Calculated properties

We ran r2SCAN on W4CoC2P2 (space group P-4m2) and found that its ρ is 13.41 g cm⁻³, its energy relative to competing phases is 195 meV/atom, its cohesive energy is 6.61 eV/atom and its Fermi-level density of states is 0.25 per eV per atom.

When Ra2SrMoO6 (space group I4/m) is calculated with HSE06, the theoretical VBM–CBM gap is 3.50 eV.

When 4H-PbI<sub>2</sub> is calculated with optB86b-vdW, the magnetic moment is 0.00 μ_B/atom.

When tetragonal LuFe<sub>2</sub>Ga<sub>8</sub> (space group I4/mmm) is calculated with r2SCAN, the theoretical VBM–CBM gap is 0.00 eV.

We ran HSE06 on α-GaPO<sub>4</sub> (space group P3<sub>1</sub>21) and found that its theoretical lowest direct bandgap is 6.79 eV. As measured, GaPO4 (P3121) has a band gap of 7.1 eV.

When rhombohedral W<sub>3</sub>AsTe<sub>5</sub> (space group R-3m) is calculated with r²SCAN+rVV10, the magnetic moment is 0.00 μ_B/atom.

When rhombohedral Si<sub>2</sub>O<sub>3</sub>Br<sub>2</sub> (space group R3) is calculated with r2SCAN, the E<sub>form</sub> is -2.24 eV/atom.

When orthorhombic CaBiO<sub>2</sub>Br (space group Cmcm) is calculated with r²SCAN+rVV10, the V/N is 19.4 Å³ per atom.

We ran PBE on tetragonal NaVH<sub>5</sub> (space group P4/nmm) and found that its V/N is 7.3 Å³ per atom.

We ran r2SCAN on K2Se2S (space group Cmc21) and found that its ρ is 2.94 g cm⁻³, its energy relative to competing phases is 32 meV/atom and its cohesive energy is 2.87 eV/atom.

When trigonal KNiPO<sub>4</sub>·3H<sub>2</sub>O (space group P3) is calculated with r²SCAN+U+rVV10, the E<sub>form</sub> is -1.56 eV/atom.

When tetragonal La<sub>3</sub>Ti<sub>2</sub>N<sub>5</sub>I<sub>2</sub> (space group I4/mmm) is calculated with the Bethe-Salpeter equation (on r²SCAN's bands), the E(first bright exciton) − E(S<sub>1</sub>) is 0.000 meV and the energy difference ΔE between the first non-dark singlet state and the lowest singlet state is 0.000 meV.

We ran r2SCAN on Nb2CoRhB2 (space group Pmc21) and found that its V/N is 11.6 Å³ per atom.

When orthorhombic K<sub>2</sub>AgAs (space group Cmcm) is calculated with r2SCAN, the ρ is 3.65 g cm⁻³, the energy relative to competing phases is -38 meV/atom and the cohesive energy is 2.36 eV/atom.

When ScSeCl (space group Pmmn) is calculated with r²SCAN+rVV10, the E<sub>form</sub> is -2.20 eV/atom.

We ran r2SCAN on orthorhombic NiSnAs (space group Pmn2<sub>1</sub>) and found that its E<sub>form</sub> is -0.20 eV/atom.